DFT results

PdNb2Se6 in C2/m, neutral antisite Pd on the Se sublattice (site 1 of 3), vs. pure elements, 45 atoms/cell; rVV10; ΔEf 1.83 eV
(100)-oriented VW3N4 surface in Imm2, d_slab = 5.7 Å; r2SCAN; density of electronic states g(E) within roughly 0.2 eV on either side of the Fermi level 0.515 states/eV per atom
zircon-type ZrSiO4; SG4; computed width of the largest electronic gap close to EF 4.720 eV; computed E_gap (HOMO-LUMO) 4.720 eV; vs experimental value: band gap = 7.1 eV (estimate from synchrotron-excited luminescence spectra)
YScCu in P4/nmm, neutral antisite Y on the Sc sublattice, vs. pure elements, 24 atoms/cell; HSE06 (remark: doubtful: it includes the strain energy of another functional's geometry); ΔEf 0.40 eV
Ta4CrMo5C4N6 in P3m1, pair in the close arrangement; OFR2; density of electronic states g(E) within roughly 0.4 eV on either side of the Fermi level 0.207 states/eV per atom; spin polarisation near the Fermi level 17.58 %; cell spin magnetic moment 2.15 μB; maximum spin magnetic moment on a single atom 2.016 μB
Ta3Cr5N4 in P4mm, Mo substituting for Cr (site 5 of 5), 20% Mo substitution; PBEsol+DMFT; largest local d moment surviving at long times in the paramagnet 2.443 μB; maximum instantaneous local moment of a d shell 2.900 μB
Zr3CoAl3Sn2 in P-62m; PBEsol+DMFT; computed electronic band gap 0.00 eV
ScIrCoIn in F-43m; PET-OMat-S (machine-learned potential); lowest ω_opt(Γ) (< 0 if imaginary) 145.3 cm^-1
Ta2WVS8 in P3m1, P substituting for S (site 6 of 8), on 1 of 24 sublattice sites; PBEsol+DMFT; largest local d moment surviving at long times in the paramagnet 0.562 μB; maximum instantaneous local moment of a d shell 1.829 μB
TaB in Cmcm, Nb substituting for Ta, on 1 of 14 sublattice sites; r2SCAN+D3(BJ); substitution energy 0.05 eV
(101)-oriented Mg2Au3Bi surface in P4/mmm, d_slab = 15.8 Å; PBEsol; γ_surf 0.97 J/m^2
(110)-oriented Co2NiCu2 surface in I4mm, d_slab = 5.2 Å; MACE-MPA-0 (machine-learned potential); γ_surf 1.91 J/m^2
Na2Li2NpO5 in Cm, (010) surface, 6.7 Å film; HSE12s; maximum spin magnetic moment on a single atom 1.083 μB
(100)-oriented V2TiMoO8 surface in Cmm2, d_slab = 9.7 Å; r2SCAN+rVV10 (remark: doubtful); work function φ 5.36 eV
Sb6S4Se2Te3 in Cm, sheet, thickness of 2 layers; HSE12s; computed electronic band gap 0.64 eV
YAu3Ga2 in C2/m; r2SCAN+SOC (remark: doubtful: it includes the strain energy of another functional's geometry); E_f -0.60 eV atom⁻¹
BaCaZn in P4/nmm; r2SCAN; unit-cell parameter a 3.917 Å; c-axis length 14.19 Å; calculated density 3.703 g/cm^3; average nearest-neighbor distance 3.285 Å; minimum interatomic distance 3.182 Å
(11-20)-oriented Mg2Pd3Sb surface in P-3m1, d_slab = 9.1 Å; HSE06; work function φ 4.13 eV
IrIn6 in P4/mmm, Ni substituting for Ir, on 1 of 4 sublattice sites; r2SCAN; density of electronic states g(E) within roughly 0.4 eV on either side of the Fermi level 0.452 states/eV per atom
VPd12 in Im-3, Pt substituting for Pd, 4.17% Pt substitution; r2SCAN; unit-cell parameter a 7.339 Å; average of the 11 shortest interatomic distances from the doping site 2.735 Å; relative variation of the volume per atom 0.047 %
V4Pt5Pd in P4/mmm; HSE12s; density of electronic states g(E) within roughly 0.4 eV on either side of the Fermi level 0.492 states/eV per atom
MnBi2GeS6 in R3; r2SCAN+rVV10 (remark: not the ground state; doubtful: the moment doesn't fit the electron count, so bands are partly filled on this k-mesh); computed E_gap (HOMO-LUMO) 0.000 eV
ZrMoGe in Pnma; MACE-MPA-0 (machine-learned potential); volume per atom 17.6 Å3/atom
MnPt8 in I4/mmm, Co substituting for Pt (next to 1 Mn and 11 Pt), on 1 of 24 sublattice sites; PBEsol; substitution energy 0.18 eV
La2ScTe2S2 in I4/mmm; MACE-MPA-0 (machine-learned potential); Hill shear modulus 32.69 GPa; VRH-averaged elastic modulus E 83.41 GPa; single-crystal elastic constant C11 123.5 GPa; single-crystal elastic constant C12 34.14 GPa; single-crystal elastic constant C13 31.55 GPa; single-crystal elastic constant C33 116.5 GPa
CsAlH2 in Cmcm, (100) surface, 14.8 Å film; HSE06; γ_surf 0.32 J/m^2
D03 Fe3Ga, Al substituting for Ga, on 1 of 8 sublattice sites; r2SCAN+rVV10; density of electronic states g(E) within roughly 0.4 eV on either side of the Fermi level 0.741 states/eV per atom; spin polarisation near the Fermi level -54.65 %; cell spin magnetic moment 60.4 μB; maximum spin magnetic moment on a single atom 2.683 μB
HfO2 in C2/m, (010) surface, 11.8 Å film; r2SCAN; ionisation energy 6.77 eV
Fe2Pt3Ni in P4/mmm, (110) surface, 7.6 Å film; PBEsol; magnetization M 1.27 μB/atom
Au5Ag4In2 in Pbam, neutral Au vacancy (next to 8 Ag and 4 Au), 44-atom cell, from the pure elements; PBEsol; ΔEf 0.83 eV
YTaN2 in R-3m; PET-OMat-S (machine-learned potential); volume per atom 12.3 Å3/atom
Cs2LiBi in Cmcm, Te substituting for Bi, on 1 of 8 sublattice sites; HSE06; substitution energy -0.94 eV